orthorhombic tin tungstate
functional: AMSET without the carriers' screening of phonons (r²SCAN's bands fitted to HSE06's, with spin-orbit coupling)
AMSET electron drift mobility at T = 900 K: 1 cm² V⁻¹ s⁻¹
AMSET-calculated power factor (PF) at 900 K, maximised over electron concentration: 2.9 μW/(cm K²)
thermoelectric power from AMSET for 10¹⁹ electrons/cm³ at 900 K: -507 μV/K
peak n-type ZT at 900 K with an assumed lattice thermal conductivity: 0.23
AMSET electron mobility along the second-best axis at 900 K: 1 cm² V⁻¹ s⁻¹
polar optical phonon scattering rate of electrons in the pure crystal at 900 K: 808.5 per ps

cubic Ba₂MnTeO₆ [Fm-3m]
functional: r²SCAN+U
largest atom-resolved magnetic moment: 4.22 Bohr magnetons
magnetic polarization J: 0.00 T
ferromagnetic stabilization energy relative to the lowest competing magnetic order: -31 meV per magnetic atom
measured: ordered moment = 4.34 μB (for Mn, 2.1 K, neutron powder diffraction)

monoclinic BiTa₃O₉ [P2₁/m]
functional: DFT (r2SCAN)
density: 8.87 g cm⁻³
ΔE vs. competing phases: 11 meV per atom
atomisation energy per atom: 6.76 eV per atom

La4BiSe3 [R-3m]
functional: DFT (r2SCAN)
modulus of rigidity (G): 34 GPa
Young's modulus: 87 GPa

triclinic ZnHPO₄·H₂O [P-1]
functional: the Bethe-Salpeter equation for an X-ray absorption spectrum (on r²SCAN's bands)
remark: at one of O's 15 sites
O K-edge XANES first-peak cross section (BSE): 2.80 Mb

trigonal GaGeO₃ [P-31m]
functional: r²SCANh
remark: without LO-TO splitting
highest Γ-point phonon frequency: 771 1/cm

CuPt-type InGaAs₂
functional: HSEsol
formation energy per atom: -0.36 eV per atom

monoclinic Mg₂Ge₂As₃P(2 1 0) surface [C2]
functional: DFT (r2SCAN)
surface energy: 0.73 J/m2

triclinic BaSc₂(SeO₃)₄ [P-1]
functional: r²SCANh
formation energy per atom: -2.00 eV per atom

rhombohedral Sc₂TeI₂ [R-3m]
functional: r²SCAN+D4
modulus of rigidity (G): 11 GPa
Young's modulus: 29 GPa

orthorhombic In₃AsSe₂S [Pmn2₁]
functional: HSE06 with spin-orbit coupling where it matters, at 300 K
valence-band DOS effective mass m_d* from HSE06: 2.27 m₀

CaZn2P2 [P-3m1]
functional: strained cells' stresses (r²SCAN+rVV10)
longitudinal modulus used as AMSET input: 144 GPa

YCo2B2 [I4/mmm]
functional: DFT (r2SCAN)
V/N: 11.8 Å3/atom
measured: volume = 11.84 Å³/atom (diffraction)

trigonal Bi₂Sn₂Se₅ [P-3m1]
functional: r²SCAN+rVV10
V/N: 28.1 Å3/atom

cubic Ca₃NF₃ [Pm-3m]
functional: r²SCAN+rVV10
modulus of rigidity (G): 58 GPa
Young's modulus: 142 GPa

monoclinic RePO₅ [C2/c]
functional: DFT (r2SCAN)
V/N: 14.6 Å3/atom